Simulation summary

LiZn, slab cut parallel to the (111) plane, about 11 Å thick, with gold in place of the outermost lithium; LDA (VWN); electronic density of states near the Fermi level (within about 0.2 eV): 0.315 states/eV per atom
BaCu [P63/mmc], (10-10)-oriented surface, film thickness 7.7 Å; r2SCAN meta-GGA; electronic density of states near the Fermi level (within about 0.2 eV): 0.720 states/eV per atom
awaruite (Ni3Fe); PW91; electronic density of states near the Fermi level (within about 0.2 eV): 0.748 states/eV per atom; spin polarisation of the electronic states near the Fermi level: -58.69 %; largest local spin magnetic moment μ_spin: 2.835 μ_B [lab value: ordered moment = 2.75 μB (for Fe, neutron diffraction)]
CoNiGeSi [P21/m], (0 0 1)-oriented surface, film thickness 17.6 Å; r2SCAN meta-GGA; electronic density of states near the Fermi level (within about 0.2 eV): 0.432 states/eV per atom
vanadium aluminum carbide MAX phase [P63/mmc], (10-10)-oriented surface, film thickness 10.1 Å; DFT-LDA; electronic density of states near the Fermi level (within about 0.2 eV): 0.821 states/eV per atom
Ta2VC3 [Immm], (001) surface, 9.3 Å film; DFT (PBE); electronic density of states near the Fermi level (within about 0.2 eV): 0.543 states/eV per atom
Ru2CoCuAl2 [Cmmm], (1 0 0)-oriented surface, film thickness 4.1 Å; r2SCAN meta-GGA; electronic density of states near the Fermi level (within about 0.2 eV): 0.735 states/eV per atom; spin polarisation of the electronic states near the Fermi level: -35.75 %; largest local spin magnetic moment μ_spin: 1.781 μ_B
Hf2ZrC3 [Immm], (001) surface, 4.9 Å film; r2SCAN meta-GGA; electronic density of states near the Fermi level (within about 0.2 eV): 0.435 states/eV per atom
C54 titanium disilicide, (0 0 1)-oriented surface, film thickness 10.6 Å; PW91; electronic density of states near the Fermi level (within about 0.2 eV): 0.566 states/eV per atom
Mg3Au [P63/mmc], (0001)-oriented surface, film thickness 8.5 Å; r2SCAN+rVV10 (remark: doubtful); electronic density of states near the Fermi level (within about 0.2 eV): 0.378 states/eV per atom
RuCoAl4 [R-3m], (11-20)-oriented surface, film thickness 4.0 Å; DFT (PBEsol); electronic density of states near the Fermi level (within about 0.2 eV): 0.554 states/eV per atom
TiSnS4 [P2/m]; r2SCAN+rVV10; electronic density of states near the Fermi level (within about 0.2 eV): 0.073 states/eV per atom